Computed values

6H-SiC (space group #186) by AM05 → mean atomic volume 10 Å^3/atom [lab value: volume 10.36 Å³/atom (6-layer polytype, diffraction)]
HfPtS2Se2 (space group P2/m) by PBE+D3(BJ) → mean atomic volume 21 Å^3/atom
WMoO$_{4}$ (space group #119), at 5 GPa by PBEsol → mean atomic volume 10 Å^3/atom
ErNbMo$_{4}$ (space group #216), uniaxial [110] strain of -2% by SevenNet-l3i5 (machine-learned potential) → mean atomic volume 18 Å^3/atom